Computed values

formula  symmetry  case  experimental value  theory  remark  computed smallest direct gap [eV]
SrLaGaO4  I4mm  -1.5% biaxial strain in the (100) plane  -  HSE06@PBE  -  5.470
Cd2Hg2S3Se  Cm  -  -  DFT-PBEsol  doubtful: the gap is so narrow that the bands may be crossed or inverted  0.028
Si5GeN8  Pm, No. 6  -1.2% [010] uniaxial strain  -  HSE06@PBE  -  5.850
HfTiO4  I41md  -  -  GLLB-SC  -  4.681
ScInGa2O6  P-3m1  -  -  DFT-r2SCAN  -  2.644
HfPbSi2O8  I-4m2  -  -  HSE06@PBE  -  3.035
Zn3GeO4  Cm, No. 8  -  -  HSE06@PBE  -  1.717
Ge2Si  P3m1  +2% uniaxial strain along [11-20]  -  DFT-r2SCAN  -  0.176
Li8HfO6  R-3, No. 148  +1.5% (0001) biaxial strain  -  HSEsol  -  7.176
Al3As2Sb  I-4m2, No. 119  -  -  DFT-r2SCAN  -  1.621
NaAsF6  Fm-3m  -  -  r2SCANh  -  6.974
Ti2ZrO6  Immm, No. 71  -  -  DFT-HSE06  -  3.055
BaSrHf2O6  P4/mmm, No. 123  -3% (110) biaxial strain  -  HSE06@PBE  -  5.412
GeSiO4  P21  +1.5% uniaxial strain along [100], other dimensions held  -  WC  -  4.536
SnGeS2  Cm, No. 8  (001) biaxial strain, ε∥ = +1.5%, ε⊥ = 0  -  r2SCAN0  doubtful: the gap is so narrow that the bands may be crossed or inverted  0.124
B1 rubidium chloride  -  -  band gap 8.2 eV (rocksalt, 80 K, direct, Γ15(3/2)-Γ1 interband threshold, optical absorption)  GW (G0W0@LDA)  -  7.707
Sc2ZnSnO6  P-6m2  at 8 GPa  -  DFT (LDA)  -  0.644
anhydrite (CaSO4)  Cmcm  -0.8% biaxial strain in the (001) plane  -  AM05  -  6.802
BaPbSn2O6  Amm2, No. 38  +3% (001) biaxial strain  -  DFT-PBE  -  0.867
CaS  Fm-3m  on the lattice of SrS  unstrained CaS (Fm-3m): smallest direct gap 5.3 eV  revPBE  -  3.338
Li7SbO6  R3  -  -  DFT-PBEsol  -  3.864
Al2PAs  R3m  at 4 GPa  -  HSE06@PBE  -  2.977
BeAl2O4 (beryllium aluminum oxide)  Pnma, No. 62  [001]–[100] shear strain: +1.12%  unstrained BeAl2O4 (Pnma): band gap 9.0 eV (single crystal, 300 K, estimate from VUV reflection and luminescence excitation spectra)  DFT-PBE  -  6.110
GeSi2O6  C222, No. 21  -  -  PW91  -  4.737
GeZrSi2O8  I-4m2  on the lattice of NbZrSi2O8  -  DFT-PBEsol  -  1.262
Y2InGaO6  P-6m2, No. 187  +1% (0001) biaxial strain  -  PBE0@PBE  -  4.965
InGaAl2O6  R3, No. 146  +2% [0001] uniaxial strain, lateral dimensions fixed  -  HSE06@PBE  -  4.987
HfTeO4  Cmmm, No. 65  -  -  DFT-r2SCAN  -  2.024
LiNa2SbI6  P4/m  -  -  DFT-HSE06  -  0.474
WMoS4  -  atomically thin sheet, isotropic in-plane strain of +1%  -  DFT-HSE06  -  2.100
NaCsSe  P4/nmm, No. 129  -  -  LDA (VWN)  -  1.391
CaCdAsBr  P-6m2  -  -  PBEsol0  -  1.100